Calculated properties

PET-OMat-S (machine-learned potential) gives Pd2Au2Cu [C2/m, monoclinic] a compression modulus of 146 GPa.

r2SCAN gives a (100)-oriented Ti4CrGa3 surface [I4/mmm, tetragonal] (10.7 Å film) a work function φ of 4.53 eV.

r2SCAN gives a neutral O vacancy (6-fold site) in CaZnO2 [Pnma] (32-atom cell, from the pure elements) a formation energy of 5.16 eV.

vdW-DF2 predicts that BaSrRhO3 [C2/m, monoclinic] has an average DOS within approximately ±0.4 eV of the Fermi level of 0.413 states/eV per atom.

r²SCAN+SOC gives a (110)-oriented WMoGe2Si2 surface [P4/mmm, tetragonal] (6.9 Å film) (remark: doubtful: it includes the strain energy of another functional's geometry) a surface formation energy of 2.07 J/m^2.

r2SCAN gives Sr3Cr2O8 [C2, monoclinic] a net spin moment of 0.15 μ_B/atom. When Sr3Cr2O8 (monoclinic, orbitally ordered, C2/c) is measured, the saturation moment per atom is 0.1515 μB (single crystal, in a saturating field, 1.5 K, pulsed high-field magnetisation).

rMS-RPBEl predicts that Pb_Hf (next to 2 C and 4 N) in Hf3CN2 [P4/mmm, tetragonal] (1 in 24) (remark: doubtful: it includes the strain energy of another functional's geometry) has a substitution energy of 7.82 eV.

PET-OMat-S (machine-learned potential) gives HfCoNiGa [F-43m, cubic] a V/N of 13.9 A^3/atom.

PBEsol predicts that Ta9MoNb2C6 [Cm, monoclinic] (close pair) has an average DOS within approximately ±0.4 eV of the Fermi level of 0.353 states/eV per atom.

HSE06 predicts that a (10-11)-oriented Zr6Mn7 surface [R-3m, rhombohedral] (4.2 Å film) has a calculated E_gap of 0.00 eV.

PBEsol+DMFT gives Mo3Ir [Pm-3n] a largest lasting magnetic moment of any d shell in the paramagnetic regime of 0.132 μB, a maximum short-time (τ = 0) d-shell moment of 1.771 μB and an effective mass enhancement of 1.116.

HSE06 predicts that Re_Cu (site 2 of 2) in kesterite-type Cu2ZnSnS4 (1 in 8) (remark: doubtful: it includes the strain energy of another functional's geometry) has a substitution energy of 3.97 eV.

r2SCAN predicts that v_Cu^0 (10-fold site) in La2Cu6P3 [P31m, trigonal] (33-atom cell) has an average DOS within approximately ±0.4 eV of the Fermi level of 0.368 states/eV per atom.

r2SCAN gives Nb_Ge in Mg2GeO4 [Imma, orthorhombic] (1 in 4) an a-axis lattice constant of 6.009 Å, a lattice parameter b of 5.930 Å, a unit-cell edge length c of 8.348 Å, an average distance from the impurity site to the 6 nearest atoms of 2.053 Å and a ΔV/V (per-atom volumes) of 2.947 %.

r2SCAN predicts that Ag_Ti (site 1 of 8) in Ti2Ta [P21/m, monoclinic] (1 in 32) has an average DOS within approximately ±0.4 eV of the Fermi level of 1.357 states/eV per atom.

HSE06 predicts that ordered Zr0.2Ti0.8 [I4/m, tetragonal] (remark: doubtful: it includes the strain energy of another functional's geometry) has an E_form of 0.12 eV atom⁻¹.